Simulation summary

compound	symmetry	functional	remark	magnetization M [μB per atom]	measured
VCo3	P63/mmc	vdW-DF2	-	0.00	-
Sn3Sc5	P63/mcm, no. 193	PBE0	-	0.00	-
C15 LuFe2	Fd-3m	r²SCAN0	-	1.50	saturation moment per atom = 0.95 μB (lower end of the range 2.85-3.00 quoted from two earlier measurements)
cubic cobalt diselenide	-	HSE06+D3	D3 may have made this false	0.33	-
Fe2Ta	P63/mmc, no. 194	rVV10	-	0.15	-
spinel cadmium chromium selenide	-	BEEF-vdW	-	0.86	net moment = 0.857 μB/atom (at a low temperature, by SQUID magnetometry, on a polycrystal)
MnSO4	Cmcm	DFT (PBEsol)	in its own antiferromagnetic order	0.00	-
V4O7	P-1	r2SCAN meta-GGA	-	0.55	-
B19 TiPd	Pmma	DFT (PBE)	-	0.00	-
hcp Ho	P63/mmc	optB86b-vdW	4f moments left out	0.00	saturation moment per atom = 10.3 μB
chromium gallium carbide	P63/mmc, no. 194	SCAN	in its own antiferromagnetic order	0.00	-
monoclinic Al13Fe4	-	RPBE	-	0.00	-
Mn7SiO12	I41/acd, no. 142	r²SCAN0	-	1.45	-
CrSc3O6	R-3, no. 148	DFT (PBE)	in its own antiferromagnetic order	0.00	-
perovskite KCoF3	Pm-3m	RPBE	in its own antiferromagnetic order	0.00	-
L12 IrMn3	Pm-3m, no. 221	HSE06 hybrid DFT	-	1.05	-
manganese tetraboride	P21/c, no. 14	optB88-vdW	-	0.00	-
rock-salt manganese monoxide	Fm-3m, no. 225	RPBE	in its own antiferromagnetic order	0.00	-
MoPt2-type Pt2V	-	r²SCANh	in its own antiferromagnetic order	0.00	-
perovskite TiYO3	Pnma, no. 62	revPBE	-	0.20	saturation moment per atom = 0.168 μB (orthorhombic GdFeO3-type perovskite, single crystal, 5 K, SQUID magnetometry)
GdAs	Fm-3m	PBE0	in its own antiferromagnetic order	0.00	-
cubic Laves phase Zn2Hf	-	BLYP	-	0.19	-
vanadyl molybdate	P4/n, no. 85	revPBE	in its own antiferromagnetic order	0.00	-
gadolinium mononitride	Fm-3m, no. 225	DFT-LDA	-	3.50	saturation moment per atom = 3.3 μB (0 K)
CdI2-type manganese diiodide	-	HSE06+D3	D3 may have made this false; in its own antiferromagnetic order	0.00	-
tistarite (titanium sesquioxide)	-	HSE06+D3	in its own antiferromagnetic order	0.00	-
andradite (Fe2Ca3Si3O12)	-	PBE+D3	in its own antiferromagnetic order	0.00	-
rutile ferrous fluoride	P42/mnm, no. 136	RPBE	in its own antiferromagnetic order	0.00	FeF2 (amorphous): saturation moment per atom = 1.3 μB (film, approximate; saturated at high field, below 21 K, magnetization)
joegoldsteinite (manganese thiochromite)	-	revPBE	-	0.86	saturation moment per atom = 0.1857 μB (powder, 4.2 K, magnetisation)
C15 Co2Zr	-	DFT (PBE)	-	0.16	-
W2YbLiO8	P2/c, no. 13	HSEsol	-	0.08	-
MgEu9B20O41S2	P63/m, no. 176	PBE+D3	-	0.78	-